trigonal SnTi3CGe3 in P3m1 was studied in SCAN, where its DOS near E_F (about ±0.2 eV) equals 0.628 states/eV per atom.
Within DFT-LDA, Sc4InAl in P-6m2 (+3% shear strain between [0001] and [1-100]) is found to have a theoretical band gap of 0.00 eV.
orthorhombic NaLi2Zr3Rh3Sn3 in Imm2 was studied in r²SCAN, where its theoretical band gap equals 1.43 eV.
Within PET-OMAD-S (machine-learned potential), Zr2Pd4HgAu in Cmmm is found to have a G_VRH of 64.46 GPa, a polycrystalline Young's modulus (Hill) of 170.8 GPa, a frequency of the highest optical mode at Γ in the computed cell of 204.9 cm-1, a mixing energy relative to ZrPd2Au and ZrPd2Hg in the I4/mmm structure of 4.024 meV per atom, a ν_H of 0.325 and a longitudinal sound velocity v_l (polycrystalline) of 4.451 km/s.
Within r²SCAN, cubic HgO2 in Pa-3 (remark: without LO-TO splitting) is found to have a top zone-centre optical mode of 809 cm-1.
Within MACE-MPA-0+D3(BJ) (machine-learned potential), Mg2ZnCdPt2O8 in Imm2 (-1% uniaxial strain along [010]) is found to have an energy relative to the unstrained structure of 0.634 meV per atom and an applied uniaxial stress (σ > 0 for tension) of -1.704 GPa.
Within r²SCAN, half-Heusler HfCoBi is found to have a m_h* (harmonic average over directions) of 0.363 mₑ, a G_VRH of 73.07 GPa, a polycrystalline Young's modulus (Hill) of 186.2 GPa, an elastic modulus C11 of 265.6 GPa and an elastic modulus C12 of 73.04 GPa.
B2 TiCo in Pm-3m (+6.75% shear strain between [001] and [110]) was studied in GGA-PBEsol, where its minimum optical phonon frequency ω_min at the Γ point (imaginary modes negative) equals 222.2 cm-1.
hexagonal CaZnSi in P63/mmc was studied in HSEsol, where its volume per atom equals 20.7 Å³ per atom.
orthorhombic CdGeAsP in I212121 was studied in SOGGA, where its volume per atom equals 23.3 Å³ per atom.
cubic LiZrIrGe in F-43m was studied in HSE, where its bulk elastic modulus equals 166 GPa.
orthorhombic TiSe2 in Pbcn (-2.4% isotropic strain within the (001) plane) was studied in PET-OMAD-S (machine-learned potential), where its minimum optical phonon frequency ω_min at the Γ point (imaginary modes negative) equals 67.69 cm-1.
Within rev-vdW-DF2, trigonal Hf2TiSe3Te3 in P3m1 (at a pressure of 1 GPa) is found to have a volume per atom of 26.2 Å³ per atom.
Al4SbBi3 in P-43m was studied in AM05 (remark: without LO-TO splitting), where its top zone-centre optical mode equals 321 cm-1.
SnGe in F-43m (at 1 GPa) was studied in WC, where its DOS near E_F (about ±0.2 eV) equals 0.040 states/eV per atom.
tetragonal YRu2In2C in P4/mmm was studied in SevenNet-0 (machine-learned potential), where its bulk elastic modulus equals 115 GPa.
Within HSE, cubic CoPSe in P213 is found to have an E_f of -0.47 eV/atom.
Within GFN1-xTB (tight binding), MnP-type NiSi in Pnma (+1% biaxial strain in the (100) plane) (remark: doubtful: it relaxed to a cell whose proportions differ from the given one's by over 8%) is found to have a volume per atom of 14.0 Å³ per atom. Measurements on unstrained NiSi (Pnma) find a volume of 12.15 Å³/atom (diffraction).
Within MACE-MPA-0 (machine-learned potential), tetragonal CaRuCuSi2 in I-4m2 is found to have an E_f of -0.52 eV/atom.
rhombohedral NaPt2Se3 in R-3m was studied in PET-OMat-S (machine-learned potential) (remark: without LO-TO splitting), where its top zone-centre optical mode equals 220 cm-1.
Within GGA-PBEsol, cubic V3RuN in Pm-3m is found to have a ν_H of 0.352, a longitudinal sound velocity v_l (polycrystalline) of 7.176 km/s, a transverse elastic wave velocity in the polycrystal of 3.433 km/s and a θ_D^el of 507.5 K.
Within PET-OMAD-S (machine-learned potential), orthorhombic TaB2 in Pmmn is found to have a G_VRH of 147.6 GPa, a polycrystalline Young's modulus (Hill) of 367.4 GPa, a ν_H of 0.245, a longitudinal sound velocity v_l (polycrystalline) of 6.309 km/s, a transverse elastic wave velocity in the polycrystal of 3.668 km/s and a θ_D^el of 558.3 K. In experiments on TaB2 (P6/mmm), the shear modulus is 228 GPa (powder), the Young's modulus is 551 GPa (powder) and the Debye temperature is 545 K.
Within optB86b-vdW, triclinic CaMg3Bi2N6 in P1 is found to have a theoretical band gap of 0.58 eV.
trigonal BAl3SbAs3 in P3m1 was studied in GGA-PBEsol, where its volume per atom equals 22.0 Å³ per atom.
Within SevenNet-0 (machine-learned potential), antifluorite Li2Te (-1% isotropic strain within the (001) plane) (remark: without LO-TO splitting) is found to have a top zone-centre optical mode of 245 cm-1.
trigonal Mg4CdZnO6 in P-3m1 (-2.4% [0001] uniaxial strain) was studied in GGA-PBEsol (remark: without LO-TO splitting), where its top zone-centre optical mode equals 647 cm-1.
Within MACE-MPA-0 (machine-learned potential), antifluorite Rb2O is found to have a volume per atom of 26.5 Å³ per atom. In the lab, it shows a volume of 25.52 Å³/atom (diffraction).
Within PBEsol+SOC, monoclinic CoNiCu10 in C2/m is found to have a DOS near E_F (about ±0.4 eV) of 0.633 states/eV per atom, a maximum atom-resolved spin moment of 1.292 μ_B and a maximum absolute local orbital moment of 0.135 μ_B.
Within PBEsol+D3(BJ), MgCdHgSe3 in Cm is found to have a theoretical E_g (direct) of 0.502 eV.
Within GGA-PBEsol, orthorhombic Ti2NbAl3 in Cmmm is found to have a bulk elastic modulus of 132 GPa.
wurtzite AlAs in P63mc was studied in GW (G₀W₀@HSE06), where its theoretical band gap equals 2.70 eV. In the lab, AlAs (F-43m) shows a band gap of 2.16 eV (298 K).
Within PET-OMat-S (machine-learned potential), trigonal Lu2S2Te in P-3m1 is found to have a volume per atom of 25.3 Å³ per atom.